Calculated properties

DFT-PBEsol gives Fe3AlSi2 (space group P4/mmm) a bulk modulus of 240 GPa.
r2SCAN+rVV10 predicts that RbCu2In9 (space group P6/mmm) has a bulk modulus of 43 GPa.
DFT-r2SCAN predicts that LiTaTeO6 (space group R3) has a bulk modulus of 123 GPa.
r2SCAN+rVV10 predicts that zircon-type lutetium(III) phosphate (space group I41/amd) has a bulk modulus of 169 GPa. Measurements on it find a bulk modulus of 184 GPa (powder, high-pressure X-ray diffraction).
DFT-r2SCAN predicts that Ti4NbNi4P4 (space group I4/m) has a bulk modulus of 201 GPa.
DFT-r2SCAN gives YW15C16 (space group Fmm2) a bulk modulus of 367 GPa.
DFT-r2SCAN predicts that mercury thioindate (HgIn2S4) (space group Fd-3m) has a bulk modulus of 72 GPa.
DFT-r2SCAN predicts that CaCu2Si (space group P63/mmc) has a bulk modulus of 75 GPa.
DFT-r2SCAN predicts that Mg4OF6 (space group P42/nmc) has a bulk modulus of 115 GPa.
r2SCAN+U predicts that Ca3Fe2Si4O14 (space group C2/c) has a bulk modulus of 103 GPa.
DFT-r2SCAN gives Hf3Sn (space group I4/mmm) a bulk modulus of 118 GPa.
r2SCAN+rVV10 predicts that K2AuGa (space group R3m) has a bulk modulus of 13 GPa.
DFT-r2SCAN gives TiTaCu2 (space group P4/nmm) a bulk modulus of 154 GPa.
r2SCAN+U predicts that Ag2NiMnO4 (space group P2/c) has a bulk modulus of 152 GPa.
r2SCAN+rVV10 gives TlSnS3 (space group P-1) a bulk modulus of 26 GPa.
r2SCAN+rVV10 predicts that TbPtIn5 (space group P4/mmm) has a bulk modulus of 81 GPa.
DFT-r2SCAN predicts that Y2ScNi (space group Pnma) has a bulk modulus of 57 GPa.
r2SCAN+rVV10 gives ScInTe3 (space group R3m) a bulk modulus of 30 GPa.
DFT-r2SCAN predicts that LaLu8Y7O16(O2)8 (space group Cm) has a bulk modulus of 162 GPa.
DFT-r2SCAN predicts that TcFe14Co (space group Cmmm) has a bulk modulus of 167 GPa.
r2SCAN+U gives CaCoSi2O6 (space group C2/c) a bulk modulus of 119 GPa.
r2SCAN+U gives bismuth nickel manganese oxide (Bi2NiMnO6) (space group C2/c) a bulk modulus of 137 GPa.
DFT-r2SCAN gives CaCe2P3 (space group P-3m1) a bulk modulus of 70 GPa.
r2SCAN+rVV10 gives YNiBN (space group P4/nmm) a bulk modulus of 198 GPa.
DFT-r2SCAN predicts that Ag2CdSiS4 (space group I-42m) has a bulk modulus of 64 GPa.
DFT-r2SCAN gives HfZr2SnO8 (space group P2) a bulk modulus of 170 GPa.
DFT-r2SCAN predicts that Sc5O2 (space group C2/m) has a bulk modulus of 102 GPa.
r2SCAN+rVV10 predicts that TlGe3SbTe5 (space group Cm) has a bulk modulus of 29 GPa.
DFT-r2SCAN gives CaPtCd2 (space group Cmcm) a bulk modulus of 69 GPa.
DFT-r2SCAN predicts that YMg2Cu9 (space group P63/mmc) has a bulk modulus of 113 GPa.
DFT-r2SCAN predicts that Hf2Nb2C3 (space group C2/m) has a bulk modulus of 218 GPa.
DFT-r2SCAN predicts that Ti2GaSb3 (space group P-4m2) has a bulk modulus of 98 GPa.